{"compound": "Al3La", "space_group": "P63/mmc", "method": "PBEsol", "remark": "doubtful", "density of states within about 0.2 eV of the Fermi level [states/eV per atom]": 0.537}
{"compound": "In", "space_group": "I4/mmm", "system": "+0.5% biaxial strain in the (110) plane", "lab value": "unstrained In (I4/mmm): plasma energy 10.9 eV (unrestricted Drude plus two-Lorentz fit)", "method": "PBE+D4", "density of states within about 0.2 eV of the Fermi level [states/eV per atom]": 0.453, "mean Fermi velocity [10⁵ m/s]": 14.87, "Drude plasma energy (mean over directions) [eV]": 10.46, "resistivity times mean free path, ρλ (mean over directions) [10⁻¹⁶ Ω m²]": 7.197, "mean in-plane stress, positive in tension [GPa]": 0.349}
{"compound": "AuCu3-type In3Y", "system": "-1.5% isotropic strain within the (001) plane", "method": "WC", "density of states within about 0.2 eV of the Fermi level [states/eV per atom]": 0.446}
{"compound": "AlCo2Ta", "space_group": "P4/mmm", "system": "at the lattice parameters of TaRu2Al", "lab value": "unstrained AlCo2Ta (Fm-3m): ordered moment 0.75 μB (for Co)", "method": "PBEsol", "density of states within about 0.2 eV of the Fermi level [states/eV per atom]": 0.577, "mean Fermi velocity [10⁵ m/s]": 2.718, "spin polarisation near the Fermi level [%]": 36.55, "largest spin moment on one atom [μB]": 1.020, "Drude plasma energy (mean over directions) [eV]": 3.508, "Drude plasma energy (in the basal plane) [eV]": 3.565}
{"compound": "delta-TiN", "system": "-0.5% isotropic strain within the (110) plane", "lab value": "unstrained TiN (Fm-3m): plasma energy 7 eV", "method": "PBE", "density of states within about 0.2 eV of the Fermi level [states/eV per atom]": 0.427, "mean Fermi velocity [10⁵ m/s]": 6.947, "Drude plasma energy (mean over directions) [eV]": 7.655, "resistivity times mean free path, ρλ (mean over directions) [10⁻¹⁶ Ω m²]": 6.086, "energy relative to the unstrained cell [meV/atom]": 0.930, "mean in-plane stress, positive in tension [GPa]": -2.903}
{"compound": "B2 MgY", "space_group": "Pm-3m", "lab value": "shear modulus 26.8 GPa (Voigt average from measured stiffnesses), C11 53.3 GPa, C12 36.4 GPa", "method": "PBEsol", "density of states within about 0.2 eV of the Fermi level [states/eV per atom]": 1.240, "mean Fermi velocity [10⁵ m/s]": 2.918, "shear modulus (Hill average) [GPa]": 21.50, "Young's modulus (Hill average) [GPa]": 55.33, "elastic constant C11 [GPa]": 54.15, "elastic constant C12 [GPa]": 37.85}
{"compound": "ordered W0.5Mo0.5C", "space_group": "P-6m2", "method": "WC", "density of states within about 0.2 eV of the Fermi level [states/eV per atom]": 0.177, "mean Fermi velocity [10⁵ m/s]": 5.496}
{"compound": "PdF3", "space_group": "R-3c", "method": "r²SCAN", "density of states within about 0.2 eV of the Fermi level [states/eV per atom]": 0.597}
{"compound": "MoAl2", "space_group": "P6/mmm", "method": "r²SCAN", "density of states within about 0.2 eV of the Fermi level [states/eV per atom]": 0.559}
{"compound": "In2PdNi3", "space_group": "P-6m2", "method": "optB86b-vdW", "density of states within about 0.2 eV of the Fermi level [states/eV per atom]": 0.868}
{"compound": "RuO2", "space_group": "P42/mnm", "system": "-3% biaxial strain in the (001) plane", "lab value": "unstrained RuO2 (P42/mnm): plasma energy 5.22 eV (Drude term of Drude-Lorentz fit, bulk), plasma energy 3.16 eV (in the basal plane, reflectivity)", "method": "PBEsol", "density of states within about 0.2 eV of the Fermi level [states/eV per atom]": 0.508, "Drude plasma energy (mean over directions) [eV]": 3.577, "Drude plasma energy (in the basal plane) [eV]": 3.601, "Drude plasma energy (along c) [eV]": 3.529, "resistivity times mean free path, ρλ (mean over directions) [10⁻¹⁶ Ω m²]": 12.34, "resistivity times mean free path, ρλ (in the basal plane) [10⁻¹⁶ Ω m²]": 12.50}
{"compound": "Al3PN2", "space_group": "P3m1", "method": "PBEsol", "density of states within about 0.2 eV of the Fermi level [states/eV per atom]": 0.125, "shear modulus (Hill average) [GPa]": 54.84, "Young's modulus (Hill average) [GPa]": 144.0, "elastic constant C11 [GPa]": 194.4, "elastic constant C12 [GPa]": 64.52, "elastic constant C13 [GPa]": 92.86}